Relaxed structures from a DFT study of interstitial Ta in LaAlO3 (R-3c)

They can include metastable forms and reference structures, such as a clean host or a free molecule. Learned potentials proposed many of the starting structures, and made any amorphous part.

A periodic cell (Al16La16O48Ta, charge +3), relaxed in r2SCAN with forces of up to 0.24 eV/Å left:
81
Lattice="-5.3688 3.0997 8.7405 -5.3688 -3.0997 -8.7405 0 -6.1993 8.7405" pbc="T T T"
La -5.353 -3.136 -5.467
O -4.176 -2.151 -3.428
O -5.361 -4.612 -3.311
O -6.852 -2.378 -3.145
Al -5.4 -3.091 -2.315
O -3.78 -3.756 -1.383
La -2.328 -1.337 -1.385
La -5.362 -6.163 -1.104
La -8.084 -1.56 -1.086
O -5.285 -1.592 -1.071
O -6.51 -3.936 -0.925
Ta -4.169 -2.654 0.185
O -4.121 -4.772 0.913
O -2.384 -2.933 0.928
O -5.209 -7.572 0.958
O -4.019 -0.868 1.047
O -8.26 -3.069 1.055
O -6.752 -0.784 1.098
O -6.913 -5.593 1.243
O -9.459 -0.729 1.151
O -1.361 -0.521 1.153
La -6.112 -3.462 1.679
Al -8.159 -1.467 2.215
Al -2.606 -1.481 2.239
Al -5.446 -6.318 2.273
O -3.882 -6.827 3.083
O -4.032 -2.512 3.13
O -1.31 -2.289 3.232
O -6.609 -7.237 3.314
La -2.696 -4.629 3.258
O -9.402 -2.356 3.301
O -8.134 0.026 3.278
La -5.392 0 3.301
La -8.26 -4.727 3.428
O -6.787 -2.216 3.438
O -2.835 -0.068 3.362
O -5.51 -4.805 3.468
Al -0.027 -3.077 4.374
Al -2.693 1.519 4.383
Al -5.349 -3.098 4.475
O -7.978 -6.144 5.382
O -2.616 -6.142 5.366
O -1.386 -3.773 5.434
La -8.025 -1.558 5.419
La -2.683 -1.57 5.449
O -5.204 -1.502 5.372
O -4.123 0.944 5.448
La -5.373 -6.19 5.489
O -9.438 -3.894 5.504
O -4.042 -3.886 5.492
O -6.764 0.682 5.464
O -6.731 -3.746 5.571
Al -2.656 -4.601 6.522
Al -5.304 -0.043 6.531
Al -8.041 -4.66 6.587
O -3.868 -0.742 7.508
O -9.314 -5.569 7.616
O -6.648 -5.461 7.609
O -3.953 -5.47 7.638
O -1.23 -5.357 7.567
La -5.309 -3.161 7.627
O -6.527 -1.002 7.629
O -2.679 -3.113 7.661
O -5.365 1.482 7.73
O -8.16 -3.191 7.757
Al -5.376 -6.171 8.734
Al -7.873 -1.673 8.673
Al -2.759 -1.599 8.695
Al -10.688 -6.131 8.754
O -4.177 -2.271 9.732
La -8.015 -4.717 9.832
O -5.315 -4.682 9.814
La -2.71 -4.657 9.814
La -5.319 0 9.839
O -6.833 -2.409 9.939
Al -5.389 -3.128 10.908
O -3.933 -3.82 11.94
O -6.596 -3.993 12.046
O -5.401 -1.579 12.05
Al -8.066 -4.619 13.027
La -5.328 -3.072 14.168

A periodic cell (Al16La16O48Ta, charge +3, atomic moments summing to 1.7 μB), relaxed in r2SCAN with forces of up to 0.23 eV/Å left:
81
Lattice="-5.3688 3.0997 8.7405 -5.3688 -3.0997 -8.7405 0 -6.1993 8.7405" pbc="T T T"
La -5.407 -3.125 -5.524
O -4.207 -2.235 -3.546
O -5.454 -4.66 -3.272
O -6.888 -2.421 -3.169
Al -5.382 -3.073 -2.401
O -3.668 -3.786 -1.465
La -2.386 -1.335 -1.308
O -5.212 -1.473 -1.235
La -5.331 -6.166 -1.12
La -8.044 -1.547 -1.094
O -6.229 -3.768 -0.807
Ta -4.359 -2.813 0.066
O -4.2 -4.947 0.849
O -5.321 -7.619 0.997
O -2.525 -3.03 0.962
O -4.126 -1.019 1.045
O -6.823 -0.826 1.004
O -1.432 -0.604 1.019
O -8.27 -3.124 1.149
O -9.521 -0.764 1.166
O -6.935 -5.509 1.303
La -6.06 -3.365 1.73
Al -5.416 -6.263 2.236
Al -8.184 -1.455 2.205
Al -2.68 -1.54 2.181
O -3.863 -6.824 3.054
O -1.292 -2.268 3.173
O -2.79 -0.021 3.246
O -8.063 0.07 3.207
La -2.689 -4.642 3.268
O -3.985 -2.456 3.318
La -5.392 0.028 3.321
O -6.588 -7.147 3.365
O -9.374 -2.299 3.371
O -6.746 -2.158 3.434
O -5.418 -4.757 3.452
La -8.253 -4.738 3.458
Al -2.704 -7.727 4.295
Al -0.038 -3.072 4.361
Al -2.698 1.519 4.372
Al -5.33 -3.103 4.525
O -1.438 -3.84 5.331
O -8.035 -6.188 5.445
O -2.715 -6.188 5.431
La -8.006 -1.566 5.396
La -2.707 -1.579 5.411
O -4.151 0.868 5.365
La -5.367 -6.19 5.467
O -9.473 -3.912 5.529
O -6.774 -3.811 5.479
O -5.279 -1.547 5.485
O -6.802 0.684 5.51
O -4.083 -3.908 5.594
Al -2.643 -4.592 6.546
Al -8.032 -4.659 6.594
Al -5.295 -0.032 6.556
O -1.19 -5.363 7.502
O -3.758 -0.683 7.514
O -6.592 -5.41 7.595
La -5.338 -3.166 7.644
O -2.526 -3.025 7.632
O -9.268 -5.509 7.705
O -8.054 -3.149 7.705
O -5.334 1.531 7.66
O -3.871 -5.393 7.78
O -6.438 -0.937 7.753
Al -5.36 -6.197 8.739
Al -10.698 -6.14 8.728
Al -7.862 -1.64 8.689
Al -2.773 -1.602 8.768
O -4.204 -2.334 9.676
La -8.021 -4.705 9.82
La -2.69 -4.641 9.84
La -5.365 0.017 9.841
O -5.364 -4.746 9.901
O -6.856 -2.438 9.965
Al -5.392 -3.128 10.92
O -3.916 -3.793 11.936
O -5.344 -1.534 11.993
O -6.576 -3.92 12.138
La -5.332 -3.088 14.17

A periodic cell (Al16La16O48Ta, charge +1, atomic moments summing to 1.6 μB), relaxed in r2SCAN with forces of up to 0.23 eV/Å left:
81
Lattice="-5.3688 3.0997 8.7405 -5.3688 -3.0997 -8.7405 0 -6.1993 8.7405" pbc="T T T"
La -5.37 -3.103 -5.462
O -5.315 -4.602 -3.36
O -4.088 -2.201 -3.301
O -6.796 -2.365 -3.223
Al -5.429 -3.133 -2.281
La -2.205 -1.26 -1.488
O -3.96 -3.95 -1.227
La -5.366 -6.177 -1.081
O -6.66 -4.008 -1.087
La -8.06 -1.564 -1.088
O -5.526 -1.535 -1.119
Ta -4.029 -2.327 -0.002
O -5.299 -7.701 1.025
O -8.144 -3.048 1.028
O -4.106 -5.33 1.104
O -2.528 -3.117 1.115
O -6.794 -0.656 1.096
O -1.393 -0.646 1.083
O -6.859 -5.542 1.181
O -9.475 -0.771 1.184
O -4.095 -0.704 1.223
La -5.85 -3.389 1.482
Al -5.366 -6.273 2.207
Al -8.115 -1.507 2.204
Al -2.625 -1.519 2.277
O -3.954 -6.953 3.198
O -1.259 -2.288 3.218
O -6.629 -7.14 3.286
La -8.144 -4.683 3.339
La -2.699 -4.644 3.259
O -3.966 -2.453 3.296
O -9.352 -2.441 3.289
O -6.725 -2.238 3.345
O -8.154 -0.031 3.319
La -5.378 -0.013 3.281
O -5.456 -4.75 3.422
O -2.74 -0.051 3.356
Al -5.365 -3.097 4.447
Al -0.015 -3.085 4.373
Al -2.671 1.531 4.363
O -2.6 -6.101 5.314
O -7.999 -6.145 5.385
O -5.269 -1.522 5.417
O -6.697 0.686 5.391
O -4.072 0.89 5.449
La -5.354 -6.211 5.478
O -9.471 -3.912 5.53
O -4.101 -3.9 5.538
O -6.785 -3.741 5.495
O -1.427 -3.71 5.45
La -8.043 -1.539 5.454
La -2.686 -1.548 5.457
Al -2.688 -4.578 6.53
Al -5.307 -0.047 6.532
Al -8.042 -4.643 6.573
O -3.948 -5.521 7.633
O -6.639 -5.377 7.574
O -1.195 -5.309 7.555
La -5.371 -3.1 7.644
O -6.63 -0.896 7.641
O -3.949 -0.781 7.553
O -9.287 -5.547 7.663
O -8.11 -3.166 7.723
O -2.754 -3.15 7.712
O -5.278 1.495 7.709
Al -5.423 -6.097 8.733
Al -8.001 -1.655 8.744
Al -2.748 -1.586 8.709
Al -10.675 -6.165 8.768
La -8.05 -4.652 9.833
La -2.69 -4.675 9.818
O -5.313 -4.586 9.754
O -4.135 -2.207 9.814
La -5.358 0.007 9.825
O -6.784 -2.374 9.902
Al -5.381 -3.109 10.904
O -3.952 -3.84 11.948
O -6.639 -4.011 11.981
O -5.425 -1.607 12.092
Al -8.058 -4.655 13.031
La -5.283 -3.067 14.139

A periodic cell (Al16La16O48Ta, charge -1), relaxed in r2SCAN with forces of up to 0.47 eV/Å left:
81
Lattice="-5.3688 3.0997 8.7405 -5.3688 -3.0997 -8.7405 0 -6.1993 8.7405" pbc="T T T"
La -5.366 -3.098 -5.466
O -5.333 -4.602 -3.368
O -6.783 -2.368 -3.251
O -4.087 -2.234 -3.319
Al -5.422 -3.129 -2.271
La -2.323 -1.333 -1.405
O -3.977 -4.023 -1.258
O -5.569 -1.492 -1.179
La -5.368 -6.178 -1.075
O -6.689 -3.995 -1.12
La -8.05 -1.564 -1.084
Ta -4.03 -2.326 -0.001
O -5.309 -7.707 1.028
O -8.138 -3.044 1.022
O -4.069 -5.38 1.108
O -6.784 -0.659 1.105
O -1.365 -0.657 1.116
O -6.832 -5.538 1.153
O -2.488 -3.159 1.175
O -9.456 -0.759 1.17
O -4.077 -0.629 1.254
La -5.732 -3.319 1.402
Al -5.365 -6.257 2.199
Al -8.106 -1.513 2.2
Al -2.632 -1.525 2.266
O -3.97 -6.973 3.205
O -1.272 -2.286 3.248
O -6.641 -7.119 3.274
La -8.091 -4.66 3.306
La -2.707 -4.639 3.253
O -9.365 -2.431 3.272
O -3.969 -2.418 3.315
O -8.143 -0.028 3.309
La -5.378 -0.017 3.284
O -5.423 -4.746 3.416
O -6.731 -2.24 3.351
O -2.721 -0.051 3.363
Al -5.363 -3.096 4.434
Al -0.01 -3.094 4.375
Al -2.676 1.54 4.362
O -2.63 -6.105 5.32
O -7.993 -6.149 5.388
O -5.28 -1.524 5.427
O -6.692 0.687 5.385
La -5.344 -6.212 5.484
O -9.458 -3.895 5.523
O -4.082 -3.878 5.531
O -6.763 -3.76 5.498
O -1.412 -3.733 5.464
La -2.689 -1.556 5.463
La -8.045 -1.535 5.453
O -4.058 0.876 5.464
Al -2.689 -4.595 6.538
Al -5.317 -0.04 6.537
Al -8.048 -4.645 6.562
O -9.311 -5.536 7.649
O -3.986 -5.47 7.629
O -6.664 -5.369 7.597
O -1.223 -5.314 7.584
La -5.363 -3.101 7.643
O -6.639 -0.893 7.632
O -3.966 -0.793 7.567
O -8.088 -3.169 7.718
O -2.746 -3.145 7.71
O -5.284 1.491 7.715
Al -5.416 -6.109 8.732
Al -8.007 -1.643 8.745
Al -2.734 -1.579 8.716
Al -10.689 -6.173 8.762
La -2.685 -4.675 9.811
La -8.061 -4.649 9.828
O -5.335 -4.581 9.757
O -4.113 -2.216 9.827
La -5.376 0.011 9.822
O -6.759 -2.383 9.879
Al -5.375 -3.107 10.915
O -6.661 -3.994 11.977
O -3.964 -3.858 11.952
O -5.429 -1.604 12.09
Al -8.06 -4.657 13.044
La -5.33 -3.091 14.172

A periodic cell (Al16La16O48Ta, charge -1, atomic moments summing to 1.7 μB), relaxed in r2SCAN with forces of up to 0.52 eV/Å left:
81
Lattice="-5.3688 3.0997 8.7405 -5.3688 -3.0997 -8.7405 0 -6.1993 8.7405" pbc="T T T"
La -5.372 -3.11 -5.458
O -5.338 -4.603 -3.364
O -4.085 -2.228 -3.314
O -6.792 -2.394 -3.249
Al -5.4 -3.119 -2.232
La -2.353 -1.315 -1.375
O -3.973 -4.081 -1.288
O -5.604 -1.455 -1.216
La -5.357 -6.176 -1.086
O -6.677 -3.992 -1.093
La -8.042 -1.561 -1.089
Ta -4.037 -2.332 0.006
O -5.319 -7.71 1.031
O -8.115 -3.062 1.045
O -4.092 -5.377 1.102
O -6.789 -0.669 1.093
O -1.377 -0.66 1.09
O -6.848 -5.52 1.186
O -2.453 -3.198 1.214
O -9.466 -0.788 1.167
O -4.083 -0.573 1.286
La -5.7 -3.334 1.37
Al -5.369 -6.259 2.204
Al -8.098 -1.522 2.2
Al -2.654 -1.534 2.229
O -3.961 -6.95 3.213
La -2.696 -4.637 3.25
O -1.262 -2.258 3.245
O -6.633 -7.121 3.29
La -8.11 -4.67 3.322
O -9.347 -2.44 3.29
O -3.97 -2.424 3.311
O -6.714 -2.257 3.32
O -8.134 -0.028 3.311
La -5.374 -0.018 3.276
O -5.453 -4.735 3.398
O -2.716 -0.049 3.36
Al -5.368 -3.097 4.426
Al -0.014 -3.084 4.371
Al -2.671 1.531 4.365
O -2.599 -6.115 5.336
O -7.99 -6.156 5.401
O -1.421 -3.731 5.446
O -5.288 -1.524 5.425
O -6.708 0.704 5.415
O -4.076 0.886 5.446
La -5.356 -6.214 5.487
O -9.47 -3.917 5.525
O -4.093 -3.901 5.523
O -6.781 -3.758 5.48
La -8.049 -1.535 5.461
La -2.679 -1.543 5.455
Al -2.685 -4.594 6.533
Al -5.326 -0.03 6.537
Al -8.041 -4.643 6.573
O -1.204 -5.329 7.549
O -3.963 -5.474 7.635
O -6.647 -5.341 7.602
La -5.372 -3.106 7.65
O -6.635 -0.884 7.643
O -3.957 -0.766 7.569
O -9.301 -5.537 7.659
O -8.083 -3.172 7.723
O -2.736 -3.142 7.705
O -5.306 1.509 7.691
Al -5.395 -6.139 8.731
Al -8.029 -1.613 8.746
Al -2.733 -1.577 8.719
Al -10.69 -6.175 8.758
La -2.696 -4.677 9.821
La -8.052 -4.646 9.828
O -5.34 -4.58 9.754
O -4.122 -2.215 9.817
La -5.384 0.01 9.824
O -6.777 -2.412 9.875
Al -5.382 -3.108 10.904
O -6.642 -3.994 11.996
O -3.952 -3.835 11.95
O -5.431 -1.596 12.076
Al -8.055 -4.654 13.052
La -5.311 -3.081 14.153

A periodic cell (Al16La16O48Ta, charge +5), relaxed in r2SCAN with forces of up to 0.14 eV/Å left:
81
Lattice="-5.3688 3.0997 8.7405 -5.3688 -3.0997 -8.7405 0 -6.1993 8.7405" pbc="T T T"
La -5.32 -3.059 -5.376
Al -5.392 -6.159 -4.352
O -5.285 -4.556 -3.288
O -4.074 -2.105 -3.229
O -6.731 -2.258 -3.108
Al -5.368 -3.089 -2.162
La -2.427 -1.287 -1.455
O -3.791 -3.77 -1.157
La -5.391 -6.236 -1.131
La -8.161 -1.538 -1.113
O -6.671 -4.021 -1.037
O -5.228 -1.817 -0.726
Al -5.339 -9.24 0.037
Al -5.371 -0.03 -0.003
Ta -3.941 -2.734 0.567
O -2.142 -2.762 0.66
O -5.172 -7.508 0.941
O -8.284 -3.049 1.016
O -3.823 -0.759 0.985
O -3.99 -4.727 1.068
O -9.384 -0.666 1.122
O -6.864 -5.519 1.161
O -6.69 -0.774 1.231
O -1.252 -0.431 1.311
La -6.232 -3.358 1.455
Al -5.466 -6.262 2.263
Al -8.183 -1.429 2.257
Al -2.482 -1.329 2.293
O -3.995 -2.552 2.627
O -3.986 -6.853 3.192
O -9.461 -2.346 3.247
O -6.698 -7.183 3.251
La -2.638 -4.66 3.289
O -1.377 -2.334 3.279
La -5.391 0.04 3.295
La -8.28 -4.756 3.42
O -5.598 -4.716 3.363
O -6.854 -2.349 3.382
O -8.171 0.005 3.373
O -2.841 -0.083 3.487
Al -2.686 -7.702 4.302
Al -5.458 -3.155 4.446
Al -2.7 1.53 4.415
O -5.172 -1.493 5.196
O -2.534 -6.104 5.327
O -3.988 -3.841 5.324
La -5.414 -6.186 5.442
O -8.003 -6.128 5.355
La -8.058 -1.551 5.426
O -6.703 0.762 5.434
O -9.393 -3.852 5.468
O -1.327 -3.741 5.529
La -2.657 -1.539 5.522
O -6.699 -3.785 5.636
O -4.056 0.934 5.561
Al -2.681 -4.603 6.483
Al -5.339 -0.059 6.513
Al -8.066 -4.692 6.583
O -6.602 -1.101 7.427
O -9.415 -5.58 7.537
O -4.064 -5.548 7.467
O -3.999 -0.838 7.546
O -6.722 -5.607 7.629
O -1.321 -5.394 7.63
La -5.316 -3.204 7.629
O -2.796 -3.2 7.676
O -8.202 -3.278 7.787
O -5.443 1.458 7.773
Al -7.85 -1.741 8.567
Al -2.81 -1.666 8.649
O -5.289 -4.671 9.741
La -8.028 -4.721 9.84
La -2.697 -4.62 9.819
O -4.101 -2.29 9.832
O -6.756 -2.329 9.853
La -5.257 -0.033 9.87
Al -5.396 -3.137 10.893
O -6.693 -3.992 11.922
O -4.022 -3.889 11.992
O -5.429 -1.595 12.077
La -5.322 -3.076 14.169

A periodic cell (Al16La16O48Ta, atomic moments summing to 0.8 μB), relaxed in r2SCAN with forces of up to 0.12 eV/Å left:
81
Lattice="-5.3688 3.0997 8.7405 -5.3688 -3.0997 -8.7405 0 -6.1993 8.7405" pbc="T T T"
La -5.36 -3.1 -5.464
O -5.316 -4.608 -3.342
O -4.099 -2.217 -3.322
O -6.802 -2.39 -3.242
Al -5.428 -3.12 -2.268
La -2.262 -1.29 -1.443
O -3.955 -3.959 -1.222
O -5.565 -1.486 -1.17
La -5.366 -6.182 -1.083
O -6.665 -4.003 -1.09
La -8.053 -1.565 -1.086
Ta -4.027 -2.327 -0.002
O -5.316 -7.705 1.025
O -8.152 -3.048 1.029
O -4.1 -5.357 1.093
O -6.801 -0.655 1.086
O -1.39 -0.65 1.086
O -6.853 -5.534 1.185
O -2.489 -3.167 1.166
O -9.476 -0.772 1.186
O -4.1 -0.694 1.217
La -5.792 -3.362 1.438
Al -5.365 -6.268 2.205
Al -8.109 -1.512 2.202
Al -2.626 -1.533 2.263
O -3.95 -6.957 3.193
O -1.252 -2.263 3.237
O -6.625 -7.133 3.291
La -8.12 -4.67 3.328
La -2.705 -4.641 3.253
O -9.344 -2.435 3.299
O -3.956 -2.435 3.318
O -6.715 -2.231 3.337
O -8.139 -0.027 3.312
La -5.38 -0.018 3.283
O -2.739 -0.045 3.338
O -5.436 -4.75 3.419
Al -5.365 -3.097 4.437
Al -0.011 -3.087 4.375
Al -2.674 1.534 4.361
O -2.619 -6.101 5.318
O -7.992 -6.156 5.396
O -1.429 -3.718 5.446
O -5.284 -1.525 5.425
O -6.707 0.679 5.4
O -4.078 0.882 5.438
La -5.35 -6.212 5.484
O -9.48 -3.918 5.532
O -4.105 -3.895 5.544
O -6.791 -3.746 5.479
La -2.694 -1.551 5.461
La -8.042 -1.533 5.454
Al -2.689 -4.583 6.531
Al -5.314 -0.04 6.535
Al -8.048 -4.643 6.565
O -3.954 -5.495 7.644
O -6.644 -5.341 7.585
O -1.201 -5.317 7.552
La -5.361 -3.098 7.641
O -3.948 -0.781 7.551
O -9.289 -5.538 7.671
O -8.107 -3.157 7.708
O -2.738 -3.147 7.712
O -6.623 -0.899 7.65
O -5.271 1.495 7.709
Al -5.426 -6.1 8.723
Al -2.742 -1.581 8.713
Al -10.681 -6.171 8.764
Al -7.997 -1.652 8.754
La -8.062 -4.655 9.835
La -2.688 -4.67 9.82
O -5.316 -4.595 9.768
O -4.134 -2.214 9.806
La -5.371 0.012 9.824
O -6.779 -2.411 9.892
Al -5.376 -3.11 10.911
O -3.944 -3.834 11.946
O -6.633 -4.005 11.998
O -5.432 -1.596 12.08
Al -8.058 -4.655 13.041
La -5.303 -3.082 14.149

A periodic cell (Al16La16O48Ta, atomic moments summing to 2.3 μB), relaxed in r2SCAN with forces of up to 0.19 eV/Å left:
81
Lattice="-5.3688 3.0997 8.7405 -5.3688 -3.0997 -8.7405 0 -6.1993 8.7405" pbc="T T T"
La -5.381 -3.11 -5.451
O -5.338 -4.599 -3.357
O -4.085 -2.207 -3.307
O -6.795 -2.382 -3.228
Al -5.405 -3.12 -2.241
La -2.222 -1.271 -1.471
O -3.956 -4.02 -1.267
O -5.57 -1.49 -1.168
La -5.357 -6.17 -1.081
O -6.659 -4 -1.071
La -8.048 -1.564 -1.09
Ta -4.027 -2.327 -0.002
O -5.314 -7.707 1.029
O -8.148 -3.054 1.037
O -4.114 -5.346 1.098
O -6.803 -0.667 1.09
O -1.395 -0.653 1.068
O -6.862 -5.54 1.187
O -2.484 -3.163 1.164
O -9.482 -0.778 1.187
O -4.099 -0.634 1.263
La -5.831 -3.381 1.468
Al -5.366 -6.275 2.208
Al -8.117 -1.507 2.206
Al -2.65 -1.532 2.237
O -3.95 -6.952 3.196
La -2.7 -4.639 3.247
O -1.259 -2.271 3.224
O -6.624 -7.131 3.298
La -8.127 -4.674 3.331
O -9.349 -2.436 3.3
O -3.969 -2.446 3.304
O -6.721 -2.237 3.34
O -8.147 -0.027 3.314
La -5.373 -0.017 3.275
O -5.446 -4.747 3.418
O -2.716 -0.054 3.353
Al -5.365 -3.096 4.446
Al -0.018 -3.08 4.374
Al -2.667 1.527 4.363
O -2.609 -6.105 5.319
O -8.005 -6.15 5.391
O -1.431 -3.72 5.438
O -5.276 -1.525 5.422
La -2.674 -1.54 5.448
O -6.701 0.684 5.396
O -4.074 0.884 5.436
La -5.356 -6.214 5.488
O -9.477 -3.914 5.535
O -4.105 -3.9 5.541
O -6.79 -3.749 5.484
La -8.05 -1.536 5.461
Al -2.688 -4.577 6.529
Al -5.306 -0.046 6.531
Al -8.04 -4.642 6.576
O -1.192 -5.311 7.549
O -3.942 -0.775 7.55
O -3.94 -5.507 7.638
O -6.634 -5.358 7.582
O -6.62 -0.886 7.645
O -9.283 -5.539 7.674
O -8.088 -3.168 7.728
La -5.382 -3.108 7.653
O -2.74 -3.145 7.707
O -5.274 1.501 7.699
Al -5.403 -6.133 8.734
Al -8.02 -1.619 8.743
Al -2.748 -1.586 8.71
Al -10.675 -6.166 8.767
O -5.335 -4.584 9.749
La -2.7 -4.682 9.817
La -8.039 -4.645 9.824
O -4.14 -2.212 9.804
La -5.375 0.011 9.825
O -6.789 -2.394 9.895
Al -5.383 -3.111 10.901
O -3.946 -3.838 11.943
O -6.633 -4.003 11.993
O -5.418 -1.602 12.086
Al -8.058 -4.656 13.031
La -5.295 -3.078 14.148

A periodic cell (Al16La16O48Ta, charge +4, atomic moments summing to 0.9 μB), relaxed in r2SCAN with forces of up to 0.25 eV/Å left:
81
Lattice="-5.3688 3.0997 8.7405 -5.3688 -3.0997 -8.7405 0 -6.1993 8.7405" pbc="T T T"
La -5.317 -3.095 -5.406
Al -5.392 -6.169 -4.35
O -5.277 -4.571 -3.298
O -4.083 -2.12 -3.283
O -6.752 -2.305 -3.15
Al -5.375 -3.087 -2.211
La -2.387 -1.321 -1.413
O -3.803 -3.722 -1.214
La -5.373 -6.21 -1.111
La -8.119 -1.551 -1.1
O -6.633 -4.011 -1.021
O -5.294 -1.706 -0.881
Al -5.323 -9.24 0.029
Ta -4.079 -2.637 0.427
O -2.239 -2.888 0.819
O -3.826 -0.725 0.921
O -5.168 -7.553 0.95
O -4.066 -4.761 1.012
O -8.251 -3.04 1.007
O -9.358 -0.678 1.093
O -6.87 -5.586 1.171
O -6.647 -0.786 1.233
O -1.242 -0.507 1.285
La -6.175 -3.47 1.609
Al -8.161 -1.456 2.233
Al -5.453 -6.306 2.263
Al -2.514 -1.409 2.261
O -4.074 -2.485 2.653
O -3.956 -6.848 3.165
La -2.673 -4.624 3.241
O -9.48 -2.349 3.219
O -6.677 -7.222 3.251
O -1.397 -2.332 3.331
O -8.16 -0.005 3.349
La -5.378 0.01 3.288
La -8.305 -4.759 3.423
O -5.586 -4.776 3.445
O -6.862 -2.337 3.445
O -2.851 -0.09 3.429
Al -2.695 1.517 4.4
Al -5.44 -3.139 4.484
O -5.165 -1.488 5.241
O -2.533 -6.112 5.337
O -3.954 -3.816 5.311
O -7.967 -6.13 5.361
O -9.371 -3.855 5.449
La -8.058 -1.557 5.441
O -6.706 0.745 5.438
La -5.395 -6.204 5.472
La -2.647 -1.54 5.516
O -4.051 0.937 5.547
O -1.302 -3.755 5.554
O -6.669 -3.774 5.674
Al -2.677 -4.599 6.487
Al -5.322 -0.053 6.51
Al -8.059 -4.67 6.59
O -9.415 -5.564 7.524
O -4.074 -5.492 7.463
O -6.6 -1.051 7.474
O -3.979 -0.812 7.552
O -6.746 -5.551 7.665
O -1.329 -5.393 7.654
La -5.317 -3.16 7.657
O -2.785 -3.172 7.675
O -8.213 -3.221 7.779
O -5.42 1.47 7.755
Al -7.879 -1.677 8.628
Al -5.376 -6.185 8.72
Al -2.789 -1.635 8.669
La -8.022 -4.715 9.839
O -5.275 -4.661 9.755
La -2.689 -4.636 9.82
O -4.112 -2.266 9.834
La -5.295 -0.008 9.836
O -6.772 -2.376 9.861
Al -5.397 -3.134 10.903
O -6.675 -4.008 11.936
O -4.006 -3.872 11.992
O -5.448 -1.596 12.078
Al -8.052 -4.607 13.038
La -5.323 -3.075 14.164

A periodic cell (Al16La16O48Ta, charge +4, atomic moments summing to 0.7 μB), relaxed in r2SCAN with forces of up to 0.21 eV/Å left:
81
Lattice="-5.3688 3.0997 8.7405 -5.3688 -3.0997 -8.7405 0 -6.1993 8.7405" pbc="T T T"
Al -5.377 -3.127 -8.667
La -5.35 -3.148 -5.389
O -5.19 -4.63 -3.268
O -6.685 -2.389 -3.29
O -4.034 -2.137 -3.105
Al -5.428 -3.089 -2.119
O -6.731 -3.999 -1.153
La -5.471 -6.154 -1.002
La -8.05 -1.679 -1.032
O -5.552 -1.586 -0.988
O -4.082 -3.804 -0.886
La -2.657 -1.463 -0.923
Al -8.046 -4.658 -0.001
Al -5.344 -0.035 0.072
Al -2.686 -4.65 0.183
O -5.243 -7.702 1.015
O -7.971 -3.058 1.001
O -6.689 -5.452 1.093
La -5.369 -3.114 1.14
O -4.003 -0.836 1.112
O -9.357 -0.735 1.118
O -2.552 -3.087 1.162
O -6.685 -0.668 1.226
O -1.323 -0.7 1.243
O -4.009 -5.342 1.266
Al -8.044 -1.519 2.126
Al -5.319 -6.257 2.216
Al -2.684 -1.582 2.265
La -8.008 -5.123 3.035
O -6.73 -7.163 3.174
O -9.373 -2.499 3.177
O -4.064 -2.448 3.243
O -4.034 -7.045 3.32
La -2.695 -4.642 3.324
O -6.774 -2.457 3.251
La -5.37 -0.022 3.336
O -5.466 -4.779 3.428
O -1.349 -2.304 3.379
O -8.119 -0.094 3.444
O -2.832 -0.097 3.39
Al -2.681 -7.723 4.396
Al -5.318 -3.109 4.398
Al -0.08 -3.119 4.398
Al -8.103 -2.852 4.354
Al -2.67 1.437 4.407
O -9.314 -3.906 5.253
O -7.868 -6.212 5.398
O -2.614 -6.113 5.387
O -6.793 -3.655 5.443
O -5.318 -1.459 5.416
La -5.257 -6.263 5.485
O -4.055 -3.858 5.538
La -2.689 -1.573 5.486
O -1.291 -3.802 5.622
O -6.654 0.893 5.554
O -3.984 0.888 5.605
La -8.042 -0.934 5.997
Ta -8.046 -4.685 6.624
Al -2.686 -4.658 6.596
Al -5.281 0.031 6.625
O -4.028 -5.557 7.613
O -9.48 -5.531 7.551
O -1.365 -5.478 7.701
O -6.662 -5.377 7.727
La -5.255 -3.055 7.75
O -3.992 -0.816 7.655
O -2.751 -3.18 7.765
O -8.217 -3.086 7.75
O -6.605 -0.863 7.791
O -5.398 1.485 7.806
La -2.688 -4.785 9.826
O -5.241 -4.641 9.816
O -6.734 -2.431 9.866
O -4.042 -2.273 9.891
La -5.383 -0.027 9.877
La -8.057 -4.662 10.001
Al -5.412 -3.147 10.956
O -6.713 -4.021 11.994
O -4.034 -3.909 12.071
O -5.52 -1.624 12.094
La -5.476 -3.15 14.186
